DFT results

BaSr3B8S16 in P222, orthorhombic by the study of doping limits (r2SCAN, against HSE06's band edges) -> p-type doping limit above the VBM 0.25 eV, n-type doping limit below the conduction band minimum 1.08 eV, max(n-type doping limit below CBM, p-type doping limit above VBM) 1.08 eV
ZnBe3Se4 in P3m1 by HSE06 -> net spin moment 0.00 μ_B/atom
LaNiGe2 in Cmcm, (110) surface, no spin by r2SCAN -> surface formation energy 1.18 J/m²
Ba3PtZrSe2S4 in Cc, monoclinic, K replacing Ba (K_Ba) by r2SCAN, against HSE06's band edges -> acceptor energy level E_A measured from the top of the valence band 0.49 eV, trap depth of the deepest defect level, relative to the nearest band edge 0.49 eV, acceptor-related emission peak energy 1.55 eV, classical capture barrier 1.48 eV
Mg2SnTe4 in I-4 by r2SCAN+rVV10 -> net spin moment 0.00 μ_B/atom
NaMgAl6Te10 in P1, triclinic, (1-11) surface by r2SCAN+rVV10 (remark: may be polar) -> surface formation energy 0.43 J/m²
La11TcTe11S6I in Cm, monoclinic by r2SCANh -> mean atomic volume 32.6 Å^3/atom
(NH4)3MgZn4Ga2F15 in C2, monoclinic by HSEsol -> net spin moment 0.00 μ_B/atom
Ba10(O2)(PO4)6 in P-1, triclinic by r2SCAN -> formation energy per atom -3.06 eV per atom
FeCuAl2 in Fm-3m, cubic by r2SCAN -> shear modulus 84 GPa, tensile modulus 209 GPa
C32H34BO4N in P1, triclinic by r2SCAN+D4 -> bulk modulus K 8 GPa
cubic BaOsO3, neutral O vacancy (V_O) by PBEsol -> vacancy-induced change in total magnetic moment 0.00 μB
Ni26Pt5AuGe29Si2B in Pm by r2SCAN -> calculated electronic band gap 0.00 eV
TiNiPd2 in Cmcm, orthorhombic by r2SCAN -> shear modulus 92 GPa, tensile modulus 239 GPa
Ba2PdO3 in Immm, orthorhombic by HSE06 -> calculated electronic band gap 1.71 eV
Nd2O3 (neodymium(III) oxide) in R-3c, rhombohedral by r2SCAN -> mean atomic volume 16.7 Å^3/atom [measured: Nd2O3 (P321): volume = 15.35 Å³/atom (diffraction)]
LiRhZnGe in F-43m, cubic, (111) surface by RPBE -> H adsorption energy (RPBE) -0.03 eV
Y2NiZn in Amm2, orthorhombic by MS2 -> calculated electronic band gap 0.00 eV
Mo4RuOsSi2 in P4mm by PBEsol -> shear modulus 109 GPa, tensile modulus 287 GPa
FeNiGa in P-3m1, trigonal by r2SCAN -> shear modulus 64 GPa, tensile modulus 170 GPa
UMo6S8 in R-3, (11-20) surface by r2SCAN -> ΔE_H* (r2SCAN) 0.49 eV
NiPd5 in P4/mmm, (102) surface by r2SCAN -> surface formation energy 1.79 J/m²
ZnPd(BO3)2 in R-3, rhombohedral by HSE06 -> calculated smallest valence-to-conduction band separation at the same k-point 3.36 eV, calculated electronic band gap E_g with SOC included 3.33 eV
LaCu5P3 in Cmcm by r2SCAN -> shear modulus 52 GPa, tensile modulus 136 GPa